r²SCAN+rVV10 predicts that Ba2PuS6 in P42/nmc has a splitting between the top valence band and the next same-spin band of 0.00 eV.
r²SCAN+rVV10 predicts that BaCaAs in I4/mmm has a volume-specific absorption cross-section σ_abs/V of a small sphere in H₂O (400–700 nm) of 8.0 μm²/μm³ and a volume-specific absorption cross-section σ_abs/V of a small sphere in H₂O (700–1350 nm) of 3.8 μm²/μm³.
r2SCAN predicts that PdAsSe in P213 has a lightness in the CIE L*a*b* color space of 72, an a* value of 1, a CIELAB b* of -3 and a chroma C* of 3.
r²SCAN+rVV10 predicts that C14H15NO5 in P1 has an average volume per atom of 8.5 A^3/atom. Experimentally, it has a volume of 8.97 Å³/atom (223 K, diffraction).
r²SCAN+U shifted to the HSE06 gap predicts that BaMn2TiSi2O10 in P21/m has a refractive index at 589 nm normal to the ab plane of 1.93, a n (E ∥ a, λ = 589 nm) of 2.33 and a refractive index for 589 nm light polarised parallel to the b-axis of 2.70.
r2SCAN predicts that Mg5Rh2 in Ibam has an average partial charge on magnesium by Bader partitioning of 1.48 e and an average partial charge on rhodium by Bader partitioning of -3.69 e.
r2SCAN gives Sr2Rh2Sb in C2/c a compression modulus of 69 GPa.
r2SCAN gives LiSc2Cl6 in R3 a n(Sc 3d) per atom summed over filled states of 1.4, a Sc 3d-band center vs. VBM (occupied states) of -4.01 eV, a n(Cl 3p) per atom summed over filled states of 5.5 and a Cl 3p-band center vs. VBM (occupied states) of -5.09 eV.